First-principles data

Formula & Symmetry & System & measured & Functional & Remark & Atomic volume [Å³/atom] \\
\hline
GaCl$_{2}$I & P$\bar{1}$, #2 & at 1 GPa & - & rVV10 & - & 29.3 \\
HfGeS$_{2}$ & R$\bar{3}$m, #166 & - & - & DFT (LDA) & - & 20.7 \\
TlCdInI$_{3}$Br$_{3}$ & P1, #1 & - & - & DFT (LDA) & doubtful: it relaxed to a cell whose proportions differ from the given one's by over 8% & 32.6 \\
Sr$_{2}$Zn$_{4}$AlInSi$_{2}$ & C2, #5 & - & - & OFR2 & - & 19.9 \\
GaAlAs$_{2}$ & P3m1, #156 & +1% biaxial strain in the (0001) plane & - & DFT (r2SCAN) & - & 23.2 \\
HfVSi$_{2}$O$_{7}$ & C2, #5 & at 3 GPa & - & DFT-PBEsol & - & 11.3 \\
LiO & P$\bar{6}$2m, #189 & - & LiO (P63/mmc): volume = 8.37 Å³/atom (diffraction) & DFT-PBEsol & - & 8.1 \\
Al3Y2GaN6 & P-6m2 & - & - & DFT-PBEsol & - & 12.7 \\
tau-MnAl & P4/mmm & - & - & r2SCAN+rVV10 & - & 13.3 \\
BeSe & P4$_{2}$/mnm, #136 & - & - & DFT-PBEsol & - & 17.7 \\
SrCaHgGe & I$\bar{4}$m2, #119 & - & - & SCAN & - & 27.2 \\
Ca$_{2}$SnS$_{3}$ & Immm, #71 & - & - & PET-OMAD-S (machine-learned potential) & - & 23.0 \\
NbNi6Si & P-6m2 & - & - & DFT (r2SCAN) & - & 11.2 \\
TaV$_{3}$C$_{4}$ & Pm$\bar{3}$m, #221 & - & - & DFT (r2SCAN) & - & 9.6 \\
MgCdPb2As4 & I-4 & - & - & SevenNet-l3i5 (machine-learned potential) & - & 30.5 \\
Ge$_{2}$SiC & P3m1, #156 & - & - & optPBE-vdW & - & 17.2 \\